- Si2CGe (P-4m2, tetragonal), -2% biaxial strain in the (001) plane: DFT (PBE) density of states within about 0.2 eV of the Fermi level 0.242 states/eV per atom, energy relative to the unstrained cell 8.622 meV/atom, mean in-plane stress, positive in tension -3.845 GPa
- MoWAl2N4 (P3m1), +1.5% uniaxial strain along [0001], other dimensions held: DFT (PBE) density of states within about 0.4 eV of the Fermi level 0.583 states/eV per atom
- WTiO4 (Cmmm, orthorhombic), +2% biaxial strain in the (010) plane: r2SCAN meta-GGA density of states within about 0.2 eV of the Fermi level 0.683 states/eV per atom
- defect chalcopyrite cadmium gallium telluride (I-4, tetragonal): r2SCAN+D3(BJ) volume 32 Å³/atom; vs experimental value: volume 31.32 Å³/atom (diffraction)